{"compound": "Rb2Cu2SSe", "space_group": "Amm2", "method": "DFT-PBEsol", "B0 [GPa]": 18}
{"compound": "2H-CuScO2", "system": "uniaxial strain ε = -2% along [1-100]", "method": "r2SCAN+D3(BJ)-ATM", "mean atomic volume [Å3/atom]": 12.5, "experiment": "unstrained CuScO2 (P63/mmc): volume = 12.77 Å³/atom (100 K, diffraction)"}
{"compound": "anhydrous copper nitroprusside (CuFeC5N6O)", "system": "biaxially strained by -1.2% in the (001) plane", "method": "DFT-r2SCAN", "lowest q = 0 optical phonon frequency ν_opt (minus sign if imaginary) [cm^-1]": -27.69}
{"compound": "AlCuZn", "space_group": "Ama2", "system": "with the lattice vectors of AuCuAl", "method": "DFT-r2SCAN", "electron-phonon mass enhancement parameter λ": 0.293, "300 K electron mean free path [nm]": 15.63}
{"compound": "GaYH6", "space_group": "R-3m", "system": "biaxially strained by +2% in the (0001) plane", "method": "PET-OMAD-S (machine-learned potential)", "total energy per atom referenced to zero strain [meV atom⁻¹]": 3.292, "average in-plane stress (tensile positive) [GPa]": 3.190}
{"compound": "Al2ZnO4 spinel", "system": "-2.25% [110] uniaxial strain, lateral dimensions fixed", "method": "TPSSh", "theoretical energy gap [eV]": 5.27}
{"compound": "Ni4CaO8", "space_group": "R-3m", "system": "-1.5% [0001] uniaxial strain, lateral dimensions fixed", "method": "DFT-r2SCAN", "maximum atom-resolved spin moment [μB]": 1.685, "total energy per atom referenced to zero strain [meV atom⁻¹]": 1.146, "uniaxial stress (tension positive) [GPa]": -2.055}
{"compound": "PdPtSe4", "space_group": "C2/m", "system": "+1.5% equibiaxial strain in (100), other strain components zero", "method": "rVV10", "lowest q = 0 optical phonon frequency ν_opt (minus sign if imaginary) [cm^-1]": 81.43}
{"compound": "Zn2CdTe3", "space_group": "Cc", "method": "DFT-r2SCAN", "average high-frequency dielectric constant": 7.786, "directionally averaged long-wavelength refractive index": 2.790}
{"compound": "GaSc2Mg", "space_group": "P4/mmm", "method": "DFT-HSE06", "lowest q = 0 optical phonon frequency ν_opt (minus sign if imaginary) [cm^-1]": 134.5}
{"compound": "Al8Ta3Y", "space_group": "R3m", "method": "r2SCAN+SOC", "mean atomic volume [Å3/atom]": 16.6}
{"compound": "Ga2InN2As", "space_group": "Imm2", "system": "biaxially strained by +0.75% in the (001) plane", "method": "DFT-r2SCAN", "lattice parameter a [Å]": 3.513, "b lattice parameter [Å]": 3.656, "lattice constant c [Å]": 14.99, "mass density [g/cc]": 6.161, "average nearest-neighbour interatomic distance [Å]": 2.108, "shortest bond length from As to its first coordination sphere [Å]": 2.368}
{"compound": "Ga6AsSb5", "space_group": "Pmm2", "method": "rMS-RPBEl", "E_f [eV per atom]": -0.16}
{"compound": "Mo3Ru2N5", "space_group": "P-6m2", "method": "DFT-PBEsol", "lowest q = 0 optical phonon frequency ν_opt (minus sign if imaginary) [cm^-1]": -129.2}
{"compound": "GeSnS2Te2", "space_group": "P3m1", "system": "with the lattice vectors of TiSnS2Te2", "method": "DFT-r2SCAN", "electronic density of states near the Fermi level (within about 0.2 eV) [states/eV per atom]": 0.350}
{"compound": "ordered GaP0.6Sb0.4", "space_group": "Imm2", "method": "DFT-r2SCAN", "E_f [eV per atom]": -0.36}
{"compound": "InGaAlAs3", "space_group": "C2221", "method": "DFT-HSE06", "theoretical smallest valence-to-conduction band gap at the same k-point [eV]": 1.418}
{"compound": "ordered In0.8Al0.2P", "space_group": "Imm2", "method": "DFT-HSE06", "theoretical smallest valence-to-conduction band gap at the same k-point [eV]": 1.804, "experiment": "In0.8Al0.2P (P63mc): band gap = 1.8 eV (nanostructure, 300 K, broad cathodoluminescence peak assigned to the shell)"}
{"compound": "Ga4SiGe3O14", "space_group": "R-3m", "method": "MACE-MPA-0 (machine-learned potential)", "C11 [GPa]": 232.3, "C12 [GPa]": 113.5, "C13 [GPa]": 165.0, "C33 [GPa]": 379.4, "C44 [GPa]": 89.92}
{"compound": "ordered In0.2Al0.8P", "space_group": "Imm2", "system": "under +4.5% shear between [100] and [001]", "method": "DFT-PBEsol", "total energy per atom referenced to zero strain [meV atom⁻¹]": 7.485, "tangential stress [GPa]": 2.499}
{"compound": "beta-cristobalite SiO2", "space_group": "I-42d", "system": "biaxially strained by +3% in the (110) plane", "method": "DFT-HSE06", "theoretical energy gap [eV]": 7.31, "experiment": "unstrained SiO2 (quartz, P3121): band gap = 9.0 eV (approximate)"}
{"compound": "CrMnTaS6", "space_group": "Cm", "method": "DFT-PBEsol", "magnetization M [μB per atom]": 0.65}
{"compound": "HfSnO3", "space_group": "R3m", "system": "initial structure: R3c", "method": "DFT-r2SCAN", "theoretical energy gap [eV]": 3.19}
{"compound": "InZnRbBr6", "space_group": "P312", "method": "DFT-r2SCAN", "theoretical energy gap [eV]": 3.28}